r2SCAN run on SrCaGe (F-43m) finished: volume = 34.1 Å³ per atom [experimental value: SrCaGe (Pnma): volume = 30.77 Å³/atom (diffraction)]
r2SCAN run on MgAgZn2 intermetallic (I-4m2, tetragonal) finished: volume = 16.0 Å³ per atom
PET-MAD-S 1.6 (machine-learned potential) run on WPd5Cu4 (P4/mmm) finished: volume = 13.6 Å³ per atom
rev-vdW-DF2 run on ordered WS0.5Te1.5 (Pm, monoclinic) finished: volume = 24.7 Å³ per atom